Calculated properties

When K2LaTa2O7 in I4/mmm is calculated with r²SCAN, the shear modulus μ is 53 GPa and the tensile modulus is 137 GPa.

We ran r²SCAN+rVV10 on BiCa2O6V in Cmc21 and found that its shear modulus μ is 35 GPa and its tensile modulus is 90 GPa.

When Ir3Te8 in R-3 is calculated with r²SCAN, the shear modulus μ is 55.4 GPa and the tensile modulus is 133 GPa.

When CaLaN2Ni in Cmcm (no spin) is calculated with r²SCAN, the shear modulus μ is 32 GPa and the tensile modulus is 86 GPa.

When CNNbTi in R3m is calculated with r²SCAN, the shear modulus μ is 188.5 GPa and the tensile modulus is 466 GPa. When CNNbTi (alloy, Fm-3m) is measured, the Young's modulus is 460 GPa (sound velocity).

We ran GGA-PBE on Nb3Ti2 in C2/m and found that its shear modulus μ is 30 GPa and its tensile modulus is 85 GPa.

We ran r²SCAN on Cu2InSc2 in P4/mbm and found that its shear modulus μ is 50 GPa and its tensile modulus is 126 GPa.

When Eu6FNSn2 in Fm-3m is calculated with r²SCAN, the shear modulus μ is 35.5 GPa and the tensile modulus is 85 GPa.

When tetragonal Heusler CoRh2Sb is calculated with r²SCAN, the shear modulus μ is 84 GPa and the tensile modulus is 221 GPa.

When B1 caesium fluoride is calculated with r²SCAN, the shear modulus μ is 11 GPa and the tensile modulus is 28 GPa. As measured, it has a shear modulus of 9.61 GPa (NaCl structure, polycrystal, 298 K, Voigt-Reuss-Hill average of single-crystal constants, from single-crystal elastic constants) and a Young's modulus of 25.41 GPa (NaCl structure, polycrystal, 298 K, Voigt-Reuss-Hill average of single-crystal constants, from single-crystal elastic constants).

We ran r²SCAN on BaAuCd in P63/mmc and found that its shear modulus μ is 9 GPa and its tensile modulus is 26 GPa.

When CdO6TeTi in P6322 is calculated with r²SCAN, the shear modulus μ is 32 GPa and the tensile modulus is 90 GPa.

We ran r²SCAN+rVV10 on O30Pb8Rb23Sc15 in P-1 and found that its shear modulus μ is 13 GPa and its tensile modulus is 33 GPa.

When CoO6Pt3 in Cmmm is calculated with r²SCAN+U, the shear modulus μ is 81.5 GPa and the tensile modulus is 218 GPa.

We ran r²SCAN+rVV10 on HgK2Te2 in Ibam and found that its shear modulus μ is 6.7 GPa and its tensile modulus is 18 GPa.

We ran GGA-PBE on S3Sc4Sn in P-6m2 and found that its shear modulus μ is 51 GPa and its tensile modulus is 130 GPa.